First-principles data

1. tetragonal Fe4CoNi3 (I4/mmm, no. 139), +3% uniaxial strain parallel to [001]: DFT (PBEsol) net magnetic moment μ 1.63 Bohr magnetons per atom
2. trigonal Cr3PtSeTe3 (P3m1, no. 156): revTPSS (remark: doubtful: it includes the strain energy of another functional's geometry) formation enthalpy -0.05 eV/atom
3. tetragonal HfAl (P4/mmm, no. 123): PET-MAD-S 1.6 (machine-learned potential) bulk modulus K 113 GPa
4. orthorhombic Co2Pt3PdSi3 (Amm2, no. 38), +1.5% uniaxial strain parallel to [100]: DFT (PBEsol) unit cell dimension a 3.534 angstrom, unit-cell parameter b 10.98 angstrom, unit-cell edge length c 6.246 angstrom, D_calc 12.25 g/cc, mean NN distance 2.372 angstrom, minimum first-shell coordination distance d_min of Pd 2.348 angstrom
5. Eu2AgCuSb2 (P-6m2): DFT (PBEsol) formation enthalpy -0.74 eV/atom
6. RuVO4 (Cmmm): DFT (PBEsol) formation enthalpy -1.80 eV/atom
7. Ba3Al2TiO8 (Cm), +1% biaxial strain in the (001) plane: MACE-MPA-0 (machine-learned potential) strain energy 1.104 meV atom⁻¹, mean in-plane normal stress in the tension-positive convention 1.115 GPa
8. hexagonal BP (boron monophosphide) (P63/mmc, no. 194): SevenNet-l3i5 (machine-learned potential) (remark: doubtful: it includes the strain energy of another functional's geometry) formation enthalpy -0.06 eV/atom [measured: BP (F-43m): formation enthalpy -115.5 kJ/mol, or -0.5984 eV/atom (298 K, fluorine combustion calorimetry)]
9. monoclinic Hf3Zr3CN5 (P2/m, no. 10): DFT (PBE) formation enthalpy -1.81 eV/atom
10. rhombohedral Bi8Te9 (R-3m, no. 166): r2SCAN+D3(BJ) (remark: doubtful: it includes the strain energy of another functional's geometry) formation enthalpy -0.23 eV/atom [measured: formation enthalpy -286.9 kJ/mol (powder, 298 K, EMF of concentration cells)]
11. monoclinic Cd5ZnSSe5 (Cm, no. 8), +1.2% uniaxial strain parallel to [010]: DFT (r2SCAN) calculated Eg 1.14 eV
12. CuAu-I ordered InGaAs2 (P-4m2), +3% uniaxial strain along [110], other dimensions held: PBE+D3(BJ) strain energy 6.242 meV atom⁻¹, σ_uniaxial (tensile > 0) 2.512 GPa